formula & symmetry & system & measured & functional & result \\
\hline
Al2(Se2O5)(SeO3)2 & Pc & at 300 K & - & r²SCAN & lattice thermal conductivity 3.5 W/(m K); isotopically pure lattice thermal conductivity 3.5 W/(m K); lattice thermal conductivity in 100 nm grains 2.3 W/(m K); lattice thermal diffusivity 1.6 mm²/s; isochoric heat capacity 2.23 MJ/(m³ K); heat capacity weighted anharmonic linewidth percent of frequency 2.0 \\
Ruddlesden-Popper SrLa2Al2O7 & I4/mmm & at 600 K & - & r²SCAN & lattice thermal conductivity (a) 4.7 W/(m K); lattice thermal conductivity (b) 4.7 W/(m K); lattice thermal conductivity (c) 3.6 W/(m K) \\
HfTe5 & Cmcm & at 600 K & - & r²SCAN+rVV10 & lattice thermal conductivity (a) 1.9 W/(m K); lattice thermal conductivity (b) 0.34 W/(m K); lattice thermal conductivity (c) 0.97 W/(m K) \\
RbY(SeO3)2 & Pnma & at 300 K & - & r²SCAN & lattice thermal conductivity 1.1 W/(m K); isotopically pure lattice thermal conductivity 1.2 W/(m K); lattice thermal conductivity in 100 nm grains 1.0 W/(m K); lattice thermal diffusivity 0.62 mm²/s; isochoric heat capacity 1.85 MJ/(m³ K); heat capacity weighted anharmonic linewidth percent of frequency 4.6 \\
beta-NaFeO2-type CdGeN2 & - & at 300 K & - & r²SCAN & lattice thermal conductivity (a) 24 W/(m K); lattice thermal conductivity (b) 28 W/(m K); lattice thermal conductivity (c) 27 W/(m K) \\
CsV3O6(SeO3)2 & P6_3 & at 300 K & - & r²SCAN & lattice thermal conductivity 2.0 W/(m K); isotopically pure lattice thermal conductivity 2.0 W/(m K); lattice thermal conductivity in 100 nm grains 1.6 W/(m K); lattice thermal diffusivity 0.92 mm²/s; isochoric heat capacity 2.12 MJ/(m³ K); heat capacity weighted anharmonic linewidth percent of frequency 1.9 \\
spinel Hf3N4 & - & at 300 K & - & r²SCAN & lattice thermal conductivity 12 W/(m K); isotopically pure lattice thermal conductivity 12 W/(m K); lattice thermal conductivity in 100 nm grains 6.4 W/(m K); lattice thermal diffusivity 5.1 mm²/s; isochoric heat capacity 2.39 MJ/(m³ K); heat capacity weighted anharmonic linewidth percent of frequency 1.8 \\
Ba5TeSe4 & Immm & at 300 K & - & r²SCAN+rVV10 & lattice thermal conductivity (a) 5.4 W/(m K); lattice thermal conductivity (b) 5.3 W/(m K); lattice thermal conductivity (c) 3.9 W/(m K) \\
Ca2Bi2O2S3 & C2/m & at 300 K & - & r²SCAN & lattice thermal conductivity 2.1 W/(m K); isotopically pure lattice thermal conductivity 2.1 W/(m K); lattice thermal conductivity in 100 nm grains 1.6 W/(m K); lattice thermal diffusivity 1.2 mm²/s; isochoric heat capacity 1.72 MJ/(m³ K); heat capacity weighted anharmonic linewidth percent of frequency 4.0 \\
hexagonal Li3Sb & P63/mmc & at 300 K & Li3Sb (Fm-3m): thermal conductivity 2 W/(m K) (polycrystal, 98% dense, 300 K, less the electrons' part, laser flash with Dulong-Petit heat capacity) & r²SCAN & lattice thermal conductivity (a) 2.9 W/(m K); lattice thermal conductivity (b) 2.9 W/(m K); lattice thermal conductivity (c) 2.7 W/(m K) \\
BiSiTe3 & P-31m & at 300 K & BiSiTe3 (R-3): thermal conductivity 0.85 W/(m K) (polycrystal, 310 K, less the electrons' part) & r²SCAN+rVV10 & lattice thermal conductivity (a) 3.0 W/(m K); lattice thermal conductivity (b) 3.0 W/(m K); lattice thermal conductivity (c) 0.94 W/(m K) \\
HgZnS2 & Pna21 & at 300 K & - & r²SCAN & lattice thermal conductivity (a) 1.2 W/(m K); lattice thermal conductivity (b) 1.3 W/(m K); lattice thermal conductivity (c) 1.2 W/(m K) \\
brownmillerite Ba2In2O5 & - & at 300 K & - & r²SCAN & lattice thermal conductivity (a) 2.7 W/(m K); lattice thermal conductivity (b) 2.6 W/(m K); lattice thermal conductivity (c) 2.9 W/(m K) \\
Sr6YFe(BO3)6 & R-3 & at 300 K & - & r²SCAN+U & lattice thermal conductivity 1.9 W/(m K); isotopically pure lattice thermal conductivity 1.9 W/(m K); lattice thermal conductivity in 100 nm grains 1.6 W/(m K); lattice thermal diffusivity 0.84 mm²/s; isochoric heat capacity 2.29 MJ/(m³ K); heat capacity weighted anharmonic linewidth percent of frequency 2.8 \\
MgIn2S4 & I-42m & at 300 K & - & r²SCAN+rVV10 & lattice thermal conductivity (a) 9.1 W/(m K); lattice thermal conductivity (b) 9.1 W/(m K); lattice thermal conductivity (c) 5.8 W/(m K) \\
BeBr2 & Ibam & at 300 K & - & r²SCAN+rVV10 & lattice thermal conductivity 2.7 W/(m K); isotopically pure lattice thermal conductivity 2.7 W/(m K); lattice thermal conductivity in 100 nm grains 2.3 W/(m K); lattice thermal diffusivity 2.0 mm²/s; isochoric heat capacity 1.37 MJ/(m³ K); heat capacity weighted anharmonic linewidth percent of frequency 2.7 \\